Ba2ZnWO6 (Fm-3m); PBEsol; density ρ: 7.747 g/cm3; average nearest-neighbour interatomic distance: 2.137 Å; a: 8.100 Å; mean Zn-site bond distance (CN = 6): 2.119 Å [observed: a = 8.122 Å (experimental value quoted from Iwakura et al.)]
Mg7Al (P-6m2); PBEsol; density ρ: 1.898 g/cm3; average nearest-neighbour interatomic distance: 3.088 Å
periclase (magnesium monoxide); PBEsol; density ρ: 3.588 g/cm3; average nearest-neighbour interatomic distance: 2.105 Å; a: 4.210 Å; minimum Mg–neighbor distance d_min: 2.105 Å [observed: density = 3.6 g/cm³ (periclase, cubic), a = 4.21 Å (NaCl type, 273 K, regression of lattice parameter data, value at 0 C)]
Lu2Si2O7 (lutetium disilicate) (C2/m); PBE; density ρ: 6.065 g/cm3; average nearest-neighbour interatomic distance: 1.747 Å; c: 4.775 Å; cell angle beta (conventional cell): 102.2 degrees [observed: density = 6.1 g/cm³ (type C (monoclinic), powder, X-ray density), a = 6.762, b = 8.835, c = 4.711 Å (293 K, X-ray diffraction, on the paper's own axes)]
AlSbO4 (aluminium antimonate) (P3_121); PBEsol; density ρ: 3.838 g/cm3; average nearest-neighbour interatomic distance: 1.781 Å; a: 5.192 Å; c: 11.83 Å; mean Sb-site bond distance (CN = 4): 1.883 Å
SrMnBi2 (P4/nmm); PBEsol; density ρ: 8.200 g/cm3; average nearest-neighbour interatomic distance: 3.045 Å; a: 4.500 Å; c: 11.21 Å; mean Sr-site bond distance (CN = 12): 3.541 Å
MgCrO3 (Pm-3m); PBE; density ρ: 3.991 g/cm3; average nearest-neighbour interatomic distance: 2.017 Å; a: 3.726 Å; mean Cr-site bond distance (CN = 6): 1.863 Å
ordered Hg0.5Zn0.5S0.5Se0.5 (R3m); PBEsol; density ρ: 6.555 g/cm3; average nearest-neighbour interatomic distance: 2.405 Å; a: 4.072 Å; mean Hg-site bond distance (CN = 4): 2.559 Å
Pb2NCl (R-3m); r2SCAN; density ρ: 8.519 g/cm3; average nearest-neighbour interatomic distance: 2.724 Å; a: 3.759 Å; c: 22.17 Å; mean Cl-site bond distance (CN = 6): 3.168 Å
TiSnZrSe6 (Cm); PBE+D3(BJ); density ρ: 5.684 g/cm3; average nearest-neighbour interatomic distance: 2.612 Å; a: 19.51 Å; unit-cell edge length b: 3.699 Å; c: 5.925 Å; cell angle beta (conventional cell): 90.65 degrees
GaNbC2 (R3m); PBE; density ρ: 5.612 g/cm3; average nearest-neighbour interatomic distance: 2.026 Å; a: 3.434 Å; c: 16.22 Å; mean Nb-site bond distance (CN = 4): 2.058 Å
TiTa (Pm-3m); PBE; density ρ: 10.85 g/cm3; average nearest-neighbour interatomic distance: 2.833 Å; a: 3.272 Å; minimum Ti–neighbor distance d_min: 2.833 Å
ordered PdGe0.125Si0.875 (Pm); PBE; density ρ: 7.631 g/cm3; average nearest-neighbour interatomic distance: 2.465 Å; a: 5.683 Å; unit-cell edge length b: 3.451 Å; c: 12.43 Å; cell angle beta (conventional cell): 90.00 degrees
ZrWSe5 (I4mm), at 6 GPa; PBE; density ρ: 6.220 g/cm3; average nearest-neighbour interatomic distance: 2.452 Å; shortest bond length from Zr to its first coordination sphere: 2.647 Å; largest Zr–ligand distance in the first coordination shell: 2.689 Å; change in cell volume: -37.95 %
ordered Hf0.5Ti0.5MoN2 (Pmm2); r2SCAN; density ρ: 9.644 g/cm3; average nearest-neighbour interatomic distance: 2.153 Å; a: 2.935 Å; unit-cell edge length b: 5.476 Å; c: 5.081 Å; mean Ti-site bond distance (CN = 6): 2.142 Å
LiAg3Cl4 (C2/m); PBE; density ρ: 4.671 g/cm3; average nearest-neighbour interatomic distance: 2.703 Å; a: 12.96 Å; unit-cell edge length b: 3.871 Å; c: 6.800 Å; cell angle beta (conventional cell): 100.1 degrees